Computed values

[r2SCAN+D3(BJ)] Ta2VCu (#131): magnetic moment = 0.32 μB/atom
[r²SCAN] L10 iron platinum: magnetic moment = 1.78 μB/atom [measured: net moment = 1.7 μB/atom]
[r²SCAN] MnRh2Ga (Fm-3m): magnetic moment = 1.09 μB/atom
[PBEsol+SOC] MnCoP4 (#10), lattice fixed to that of MnRuP4: magnetic moment = 0.14 μB/atom
[r²SCAN] Heusler MnPd2In, +1.5% biaxial strain in (001), no Poisson relaxation: magnetic moment = 1.12 μB/atom
[PBEsol] L12 TiCo3 (#221), under biaxial strain of -0.75% in the (001) plane (remark: doubtful: the cells may be in different spin or electronic states, so their differences needn't come from the stated change): magnetic moment = 0.12 μB/atom
[r²SCAN] D022-Mn3Ga (I4/mmm), -1% uniaxial strain along [001]: magnetic moment = 0.50 μB/atom [measured: unstrained Mn3Ga (D022, I4/mmm): saturation moment per atom = 0.26 μB]
[MVS] DyIrSi3 (I4mm), +2% uniaxial strain along [100] (remark: doubtful: the cells may be in different spin or electronic states, so their differences needn't come from the stated change): magnetic moment = 0.95 μB/atom
[rVV10] Zr2VS2Se4 (#156): magnetic moment = 0.12 μB/atom
[r²SCAN] CoAu3 (#166): magnetic moment = 0.52 μB/atom
[Hartree-Fock] AgMnInS3 (P1), +2% biaxial strain in the (001) plane, other dimensions held: magnetic moment = 0.00 μB/atom
[AM05] BaIr (#166), pressure: 8 GPa (remark: doubtful): magnetic moment = 0.00 μB/atom
[r²SCAN] Mg4Mn4SiGe3 (#107): magnetic moment = 1.15 μB/atom
[PBEsol+SOC] Sr2Cu2NiO2Se2 (I4/mmm): magnetic moment = 0.06 μB/atom
[PBEsol] CaRuNiO6 (#149): magnetic moment = 0.22 μB/atom
[HSE06] K2CoF2Br2 (#12), under biaxial strain of -1% in the (001) plane: magnetic moment = 0.43 μB/atom
[PBEsol] FePd5 (#189) (remark: doubtful: two programs disagree under PBEsol): magnetic moment = 0.81 μB/atom
[r²SCAN] AlNiF6 (R-3), on the lattice of CrNiF6 (remark: doubtful: two programs disagree under PBEsol): magnetic moment = 0.38 μB/atom
[MGGAC] ZrTaCoSi2 (#22): magnetic moment = 0.41 μB/atom
[TM] LiSrCuCl5F (#1): magnetic moment = 0.22 μB/atom
[LAK] La2Mn2O3Te2 (Immm): magnetic moment = 0.00 μB/atom
[PBEsol] Ni2PdO4 (#65): magnetic moment = 0.00 μB/atom
[HSE06] AuNi7 (#225): magnetic moment = 0.91 μB/atom
[PBEsol] CrZnAl2 (#119), lattice fixed to that of WZnAl2: magnetic moment = 0.00 μB/atom